Computed values

compound & symmetry & case & method & remark & V/N [Å^3/atom] & experiment \\
\hline
ThCr2Si2-type LaNi$_{2}$As$_{2}$ & - & - & DFT-PBEsol & - & 16.8 & - \\
thortveitite-type Mg$_{2}$As$_{2}$O$_{7}$ & - & +1% biaxial strain in the (001) plane & DFT-PBE & - & 12.4 & unstrained Mg2As2O7 (C2/m): volume = 11.77 Å³/atom (diffraction) \\
CaPbTe2 & P4/mmm & - & TPSS & - & 34.0 & - \\
ordered Si$_{0.5}$Ge$_{0.5}$ & P3m1 & +1.2% uniaxial strain along [11-20] & DFT-PBEsol & - & 21.6 & - \\
rutile WO$_{2}$ & P4$_{2}$/mnm & - & DFT (LDA) & - & 10.8 & WO2 (P21/c): volume = 11.09 Å³/atom (diffraction) \\
PdAg3 & I4/mmm & -1.5% uniaxial strain along [001] & DFT-PBE & - & 17.1 & - \\
ordered Hf$_{0.25}$Zr$_{0.75}$Se$_{2}$ & P$\bar{3}$m1 & +0.5% biaxial strain in the (0001) plane & MACE-MPA-0+D3(BJ) (machine-learned potential) & - & 24.6 & - \\
CdHgSTe & P3m1 & +2% biaxial strain in the (0001) plane & DFT-PBE & - & 32.4 & - \\
Au1 Cs3 Te1 & #194 & 2 GPa & DFT-PBEsol & - & 49.0 & - \\
Hg$_{5}$SSe$_{2}$Te$_{2}$ & R3m & - & Stillinger-Weber (force field) & - & 29.6 & - \\
YVO3 & Imma & -1% uniaxial strain along [010] & CHGNet 0.3.0 (machine-learned potential) & - & 11.8 & unstrained YVO3 (Pnma): volume = 11.14 Å³/atom (diffraction) \\
Ga$_{6}$N$_{5}$P & P3m1 & +3% biaxial strain in the (0001) plane & DFT-PBEsol & - & 13.2 & - \\
ZrTiPb2 & Pmma & +1% uniaxial strain along [100] & DFT-PBE & doubtful & 23.3 & - \\
BaCaHf2O6 & Fm-3m & - & DFT-r2SCAN & - & 14.1 & - \\
Pb3HfTi2O9 & Cmmm & - & DFT (LDA) & - & 12.4 & - \\
B2 HfCo & - & - & DFT-PBE & not the ground state & 15.9 & volume = 15.84 Å³/atom (diffraction) \\
K2VNbO6 & Fm-3m & - & DFT-r2SCAN & - & 11.8 & - \\
Ag3Sb & P-6m2 & - & PET-MAD-S 1.6 (machine-learned potential) & - & 20.1 & Ag3Sb (Pmm2): volume = 18.93 Å³/atom (diffraction) \\
ScGaN2 & R-3m & - & optB88-vdW & - & 10.7 & - \\
cubic CsPbF3 & Pm-3m & -0.5% uniaxial strain along [001] & CHGNet 0.3.0+D3(BJ) (machine-learned potential) & - & 22.9 & unstrained CsPbF3 (Pm-3m): volume = 22.12 Å³/atom (diffraction) \\
SnTi$_{2}$O$_{6}$ & C2 & +0.5% biaxial strain in the (001) plane & PET-MAD-S 1.6 (machine-learned potential) & - & 18.8 & - \\
Cu2GaAlO4 & P-3m1 & - & MACE-MPA-0 (machine-learned potential) & - & 10.9 & - \\
HfZrSe4 & P21/m & - & PET-OMAD-S (machine-learned potential) & - & 26.0 & - \\
YScN2 & R-3m & - & DFT-PBEsol & - & 12.7 & - \\
PtNiSi & P6$_{3}$/mmc & at 7.5 GPa & DFT-PBEsol & - & 12.0 & - \\
SnGeSi6 & P1 & P1 order with 56% unlike pairs & DFT-PBE & - & 22.5 & - \\
Bi2RuFeO6 & R3 & -2.4% biaxial strain in the (0001) plane & MACE-MPA-0 (machine-learned potential) & not the ground state & 12.8 & - \\
Mg$_{2}$ZnO$_{3}$ & P$\bar{3}$m1 & - & rigid-ion Morse (force field) & - & 9.4 & - \\
ZrMoMn2Ru4 & R-3m & +1.5% biaxial strain in the (0001) plane & DFT-PBEsol & - & 14.7 & - \\
Cd$_{3}$Hg$_{3}$SeTe$_{5}$ & Cm & +1% uniaxial strain along [100] & Stillinger-Weber (force field) & - & 33.0 & - \\
NbAs & I4$_{1}$md & +1.2% uniaxial strain along [001] & DFT-PBEsol & - & 17.2 & unstrained NbAs (I41md): volume = 17.39 Å³/atom (diffraction) \\
Pt2Bi2Te5 & P-3m1 & - & rev-vdW-DF2 & - & 27.5 & - \\